Task: estimate the GGA-PBEsol result for Zn3SSeTe [P3m1, #156] ((0001) in-plane biaxial strain of -1.5%).
Answer: lattice strain perpendicular to the (0001) planes 0.971 %

Q: What does GGA-PBE give for ZnNiV [Imm2, #44] (lattice fixed to that of VNiAg)?
A: The computed energy gap is 0.00 eV.

Q: What does HSE give for GaCuBr4 [C2/m, #12]?
A: The computed smallest direct gap is 1.799 eV.

Q: What does LDA give for MgSiN2 [P3m1] (+1.5% biaxial strain in the (0001) plane, other dimensions held)?
A: The computed energy gap is 1.23 eV.
Measurements on unstrained MgSiN2 (wurtzite-type superstructure, orthorhombic, Pna21) find a band gap of 5.6 eV (powder, X-ray absorption and emission spectroscopy).

Task: estimate the PET-OMAD-S (machine-learned potential) result for AlGaCu2Se4 [I-4, #82] (-1.5% [100] uniaxial strain).
Answer: strain energy per atom 0.675 meV/atom and uniaxial tensile stress (negative in compression) -0.650 GPa

Q: What does GGA-PBEsol give for AlGa3O6 [R32, #155] (R32 atomic arrangement with 50% mixed pairs)?
A: The total-energy difference E − E(ordered R3) is 5.254 meV/atom.

Q: What does r²SCAN give for TiSnBa2O6 [Pmm2, #25]?
A: The E_form is -2.98 eV per atom.

Q: What does PET-OMat-S (machine-learned potential) give for Zn4HgMgS6 [R3m, #160]?
A: The minimum optical phonon frequency ω_min at the Γ point (imaginary modes negative) is 28.45 cm-1.

Task: estimate the GGA-PBEsol result for AlGa2Sb3 [C2/m, #12].
Answer: mean density of states in a window of roughly ±0.2 eV centred on E_F 0.348 states/eV per atom

Q: What does WC give for GaZnFe6 [P2/m, #10]?
A: The mean density of states in a window of roughly ±0.2 eV centred on E_F is 0.697 states/eV per atom, the degree of spin polarisation around E_F is -9.30 % and the maximum site-projected spin moment is 2.430 μ_B.

Q: What does GGA-PBE give for Zn4CuMn3 [Im-3m, #229] ((111) in-plane biaxial strain of -3%) (remark: doubtful)?
A: The average in-plane stress (tensile positive) is -8.963 GPa.

Q: What does r²SCAN give for Al2TiLa3O9 [Cmmm, #65] ((001) in-plane biaxial strain of -0.8%)?
A: The unit-cell parameter a is 5.365 Å, the unit-cell parameter b is 16.14 Å, the length of lattice vector c is 3.889 Å, the crystallographic density D_x is 6.535 g/cc, the average nearest-neighbor distance is 2.033 Å and the minimum first-shell coordination distance d_min of Ti is 1.944 Å.

Q: What does LDA give for AlInO3 [I4/mcm, #140] (remark: doubtful)?
A: The hole conductivity effective mass (directional harmonic mean) is 2.367 mₑ.

Q: What does GGA-PBE give for TlCr2 [I4/mmm, #139]?
A: The mean density of states in a window of roughly ±0.2 eV centred on E_F is 0.968 states/eV per atom and the mean Fermi velocity ⟨v_F⟩ is 2.888 10⁵ m/s.

Q: What does r²SCAN+rVV10 give for HgPbS2 [R3m, #160]?
A: The hole conductivity effective mass (directional harmonic mean) is 0.831 mₑ.

Q: What does MACE-MPA-0 (machine-learned potential) give for Sn2Ag3Ni3 [Pmm2, #25]?
A: The minimum optical phonon frequency ω_min at the Γ point (imaginary modes negative) is 50.20 cm-1.

Q: What does PET-OMAD-S (machine-learned potential) give for NbRb2Cl6 [Fm-3m, #225]?
A: The E_form is -1.67 eV per atom.
Measurements on NbRb2Cl6 (Fm-3m) find a formation enthalpy of -1619 kJ/mol.

Q: What does PET-OMat-S (machine-learned potential) give for NiNa2Cl4 [I4_1/amd, #141] ((001) in-plane biaxial strain of +4.5%)?
A: The atomic volume is 24.5 Å^3/atom.

Task: estimate the GGA-PBEsol result for Pb2HfZrO6 [P4/mmm] (at 6 GPa).
Answer: atomic volume 13.6 Å^3/atom

Task: estimate the GFN1-xTB (tight binding) result for In3PAs2 [P3m1, #156].
Answer: atomic volume 27.5 Å^3/atom

Q: What does GGA-PBE give for NaCl-type MgTe?
A: The atomic volume is 26.7 Å^3/atom.
In the lab, MgTe (P63mc) shows a volume of 33.00 Å³/atom (diffraction).

Task: estimate the GGA-PBE result for GaAl3O6 [R3] (remark: doubtful).
Answer: hole conductivity effective mass (directional harmonic mean) 1.766 mₑ

Task: estimate the WC result for TiZrN2 [Pmmn, #59].
Answer: mean density of states in a window of roughly ±0.2 eV centred on E_F 0.392 states/eV per atom

Q: What does GGA-PBEsol give for In3GaAl2N6 [P3m1] (P3m1 order with 25% unlike pairs)?
A: The unit-cell parameter a is 3.324 Å, the length of lattice vector c is 16.39 Å, the crystallographic density D_x is 5.846 g/cc and the average nearest-neighbor distance is 1.977 Å.

Task: estimate the PBEsol+D3(BJ) result for rutile SnO2 [P42/mnm] (-2% biaxial strain in the (001) plane).
Answer: computed smallest direct gap 0.746 eV
Measurements on unstrained SnO2 (rutile, P42/mnm) find a band gap of 3.8 eV (powder, UV-vis-NIR diffuse reflectance).

Q: What does HSE give for TaPb2FeO6 [Fm-3m, #225] (remark: doubtful)?
A: The maximum site-projected spin moment is 4.243 μ_B.
As measured, TaPb2FeO6 (alloy, R3m) has an ordered moment of 3.08 μB (for Fe, 10 K, neutron powder diffraction).

Task: estimate the GGA-PBE result for Cd3PSb [Cmme, #67] (lattice fixed to that of Cd3PAs).
Answer: average nearest-neighbor distance 2.681 Å and mean Sb-site bond distance (CN = 6) 2.874 Å

Task: estimate the GGA-PBE result for a two-dimensional crystal of GaCuSSe.
Answer: mean density of states in a window of roughly ±0.2 eV centred on E_F 0.640 states/eV per atom

Q: What does r²SCAN give for Nb2Pd3Se8 [Pbam, #55] ((001) in-plane biaxial strain of +2%)?
A: The maximum first-shell bond length around selenium is 2.692 Å and the lattice strain perpendicular to the (001) planes is -0.316 %.

Task: estimate the GGA-PBEsol result for YbMn2Sb2 [P-3m1] (-3% biaxial strain in the (0001) plane, other dimensions held).
Answer: average nearest-neighbor distance 2.658 Å, minimum first-shell coordination distance d_min of Mn 2.560 Å and maximum first-shell bond length around manganese 2.881 Å

Q: What does GGA-PBE give for SnGe4SeTe4 [Cm, #8] ((010) in-plane biaxial strain of +2%)?
A: The electron effective mass is 0.28 mₑ.

Q: What does GGA-PBEsol give for Sn2CoMnO6 [R3, #146] ((0001) in-plane biaxial strain of -1.2%)?
A: The unit-cell parameter a is 5.221 Å, the length of lattice vector c is 14.42 Å, the crystallographic density D_x is 6.546 g/cc, the average nearest-neighbor distance is 2.031 Å, the minimum first-shell coordination distance d_min of O is 2.011 Å and the maximum first-shell bond length around oxygen is 2.245 Å.